| formula | symmetry | case | theory | remark | volume [Å^3/atom] | measured |
|---|---|---|---|---|---|---|
| Cd4SSe2Te | P4/mmm | at 4.5 GPa | MACE-MPA-0 (machine-learned potential) | - | 22.8 | - |
| potassium indium telluride (KInTe) | Cmcm | - | DFT (PBEsol) | - | 35.9 | - |
| AsNS2F6 | C2/m | - | rev-vdW-DF2 | - | 15.6 | - |
| C10H12Cl2AgN4O2 | P-1 | at 1.5 GPa | HSE06+D3(BJ) | - | 9.7 | - |
| HfSi2O6 | C222 | - | MACE-MPA-0 (machine-learned potential) | - | 17.1 | - |
| Ta2MoWSi2C6 | Cm | (001) biaxial strain, ε = +2.4% | SevenNet-l3i5 (machine-learned potential) | - | 13.1 | - |
| Sr2AuSn intermetallic | Amm2 | - | rev-vdW-DF2 | doubtful: it relaxed to a cell whose proportions differ from the given one's by over 8% | 31.9 | - |
| VNiSi | P63/mmc | - | HSE06 hybrid DFT | - | 11.7 | - |
| aluminum gallium nitride (AlGaN2) | P3m1 | [0001] axis strained uniaxially by +2.4% | DFT (PBEsol) | - | 11.1 | - |
| silver phosphide (Ag3P11) | Cm | - | DFT (PBEsol) | - | 19.9 | volume 20.31 Å³/atom (diffraction) |
| cadmium mercury zinc telluride (Cd3Hg2ZnTe6) | P3m1 | (0001) biaxial strain, ε = +0.8% | PET-OMat-S+D3(BJ) (machine-learned potential) | - | 34.1 | - |
| SrCaB4C4 | P4/mcc | - | PET-OMAD-S (machine-learned potential) | - | 11.0 | - |
| cesium potassium antimonide (Cs3K3Sb2) | R-3m | - | HSE06 hybrid DFT | - | 58.7 | - |
| HfZr2TiN2 | Amm2 | - | SCAN | - | 14.9 | - |
| Pd6Ga intermetallic | R-3 | - | HSE06 hybrid DFT | - | 15.0 | - |
| sodium niobium oxide (Na3NbO8) | I-42m | - | HSE06 hybrid DFT | - | 12.7 | - |
| Hf2TaRu | P4/mmm | - | r2SCAN meta-GGA | - | 18.4 | - |
| potassium molybdenum osmium oxide (KMoOsO6) | P312 | - | DFT (PBEsol) | doubtful | 15.5 | - |
| Pb4CdSe2Te3 | I4mm | - | HSE06 hybrid DFT | - | 31.4 | - |
| strontium indium oxide (Sr6In2O) | Fm-3m | [111] axis strained uniaxially by +0.5% | DFT (PBEsol) | - | 32.6 | - |
| Zr2MnIr2CuAl2 | Fmm2 | - | DFT (PBEsol) | - | 14.9 | - |
| WFe5 intermetallic | P-62m | - | PET-OMat-S (machine-learned potential) | - | 11.3 | - |
| LaZn2GeC | Cmcm | - | r2SCAN meta-GGA | - | 17.5 | - |
| zinc copper oxide (Zn7CuO8) | P4/mmm | - | HISS | - | 9.6 | - |